Computed values

crystal; symmetry; functional; volume [Å³/atom]; experiment
BaAgBi intermetallic; P6₃/mmc; DFT-r2SCAN; 34; volume 32.39 Å³/atom (diffraction)
HgSTe₄; Pmmn; PET-MAD-S 1.6 (machine-learned potential); 32; -
zirconium nitride (Zr₃N); R-3c; DFT-PBEsol; 18; -
Mg3Zn2O5; R-3m; r2SCAN+D3(BJ); 9; -